| Compound | Space group | experiment | Method | Remark | Volume [Å³ per atom] |
|---|---|---|---|---|---|
| ordered Si0.625Ge0.375 | Cm | - | MACE-MPA-0 (machine-learned potential) | - | 22.3 |
| ordered BaMo0.5W0.5O4 | I-4 | - | GGA-PBE | - | 17.5 |
| Fe5Co2MnPtNi | Pm | - | revPBE | - | 12.6 |
| L12 Au3Ni | Pm-3m | - | EAM (force field) | - | 15.6 |
| ordered Cd0.25Zn0.75Se0.5S0.25Te0.25 | Cmm2 | - | Stillinger-Weber (force field) | - | 24.7 |
| Al2NAs | P3m1 | - | GGA-PBEsol | - | 16.0 |
| Ta3Fe | Fm-3m | - | GGA-PBE | - | 16.2 |
| LaGe2NbO8 | I-4m2 | - | MACE-MPA-0 (machine-learned potential) | - | 13.1 |
| ordered Cd0.75Hg0.25S0.25Te0.5Se0.25 | Cm | - | GGA-PBEsol | - | 30.2 |
| Y3Fe2 | P63/m | - | GGA-PBEsol | doubtful | 21.2 |
| reidite (ZrSiO4) | - | volume = 9.81 Å³/atom (diffraction) | GGA-PBEsol | - | 9.8 |
| CoCuRh4O8 | F-43m | - | CHGNet 0.3.0 (machine-learned potential) | - | 11.4 |
| NaGa3 | Fm-3m | - | r2SCAN+D4 | - | 18.6 |
| zincblende InSb | - | volume = 33.85 Å³/atom (diffraction) | PET-OMAD-S (machine-learned potential) | - | 34.6 |
| Sc2AlN3 | Immm | - | vdW-DF2 | - | 11.2 |
| CuGaSe2 | P4/mmm | CuGaSe2 (I-42d): volume = 21.76 Å³/atom (293 K, diffraction) | r²SCAN | - | 18.3 |
| Hf2CrCN2 | I4mm | - | GGA-PBEsol | - | 10.9 |
| Fe4Pt2NiPdB4 | Amm2 | - | GGA-PBE | - | 10.4 |
| Bi2Sb2Se3Te3 | Cm | - | PET-MAD-S 1.6 (machine-learned potential) | - | 31.9 |
| SrCaHgSn | I-4m2 | - | GGA-PBEsol | - | 29.2 |
| FePt2Ni | Pmmm | - | PET-OMat-S (machine-learned potential) | - | 13.2 |
| In2GaAl3As6 | Cm | - | r²SCAN | - | 24.6 |
| LiInTa2N4 | F222 | - | SevenNet-0 (machine-learned potential) | - | 10.8 |
| rock-salt PbTe | Fm-3m | volume = 33.60 Å³/atom (diffraction) | GGA-PBEsol | - | 33.4 |
| ordered Cd0.5Hg0.5S | R3m | - | PET-OMat-S (machine-learned potential) | - | 26.5 |
| Ba2OI2 | Ibam | - | GGA-PBE | - | 37.8 |
| ordered Sn0.5Ge0.5 | Fmmm | - | GGA-PBE | - | 24.1 |
| LuAlO3 | R32 | - | LDA | - | 10.7 |
| Cd6TeS3Se2 | Cm | - | SevenNet-l3i5 (machine-learned potential) | - | 29.0 |
| BaCa2F6 | P-3m1 | - | SevenNet-l3i5 (machine-learned potential) | - | 16.1 |
| ordered In0.6Ga0.2Al0.2Sb | Pm | - | PET-OMAD-S (machine-learned potential) | - | 32.2 |
| YTaW4 | F-43m | - | MACE-MPA-0 (machine-learned potential) | - | 18.7 |